We ran PBEsol+D3(BJ) on SrAgSeH [P4/nmm, no. 129] and found that its computed E_g^dir is 1.334 eV.
When MgGeZn₂O₄ [Cm, no. 8] (on the lattice of MgCdZn2O4) is calculated with DFT (LDA), the computed E_g^dir is 1.739 eV.
We ran DFT-PBE on MgCd₂ZnTe₄ [Cm, no. 8] (+1% biaxial strain in the (001) plane) and found that its computed E_g^dir is 0.925 eV.
We ran HSEsol on Sr2TiPbO6 [Amm2] and found that its computed E_g^dir is 2.725 eV.
When zinc-blende AlN is calculated with hybrid DFT (HSE06), the computed E_g^dir is 5.285 eV. When AlN (F-43m) is measured, the smallest direct gap is 5.93 eV (film, spectroscopic ellipsometry).
When ScTaO₄ [Cmmm, no. 65] is calculated with SCAN, the computed E_g^dir is 2.988 eV.
When Bi₄AsO₄I [C2/m, no. 12] is calculated with HSE06+D3(BJ)-ATM, the computed E_g^dir is 0.907 eV.
We ran hybrid DFT (HSE06) on Cd₂B₂O₅ [P1̄, no. 2] (+1.5% biaxial strain in the (010) plane) and found that its computed E_g^dir is 4.051 eV.
When a two-dimensional crystal of W₂MoTe₂SSe₃ (-1.5% biaxial strain in its plane) is calculated with SCAN, the computed E_g^dir is 1.559 eV.
When ordered AlP₀.₇₅As₀.₂₅ [Pmm2, no. 25] is calculated with DFT (r2SCAN), the computed E_g^dir is 1.792 eV.
We ran PBE0@PBE on In₂GaAl₃N₆ [Cm, no. 8] and found that its computed E_g^dir is 3.202 eV.
When WMo3S5Se3 [Cm] (+0.8% biaxial strain in the (100) plane) is calculated with PBE+D3(BJ), the computed E_g^dir is 1.433 eV.
When SiGe5N8 [Pm] is calculated with LAK, the computed E_g^dir is 3.448 eV.
We ran HSE06@PBE on SiGe₂N₄ [P2₁/m, no. 11] (+1.5% shear strain between [001] and [010]) and found that its computed E_g^dir is 4.183 eV.
When ordered W₀.₅Mo₀.₅Se₂ [P6̄m2, no. 187] (-0.75% uniaxial strain along [0001]) is calculated with PBE0@PBE, the computed E_g^dir is 2.634 eV. Measurements on unstrained W0.5Mo0.5Se2 (alloy, P63/mmc) find a smallest direct gap of 1.6 eV (80 K, reflectance).
When Sc2LaAlO6 [R3] (at 12 GPa) is calculated with hybrid DFT (HSE06), the computed E_g^dir is 6.012 eV.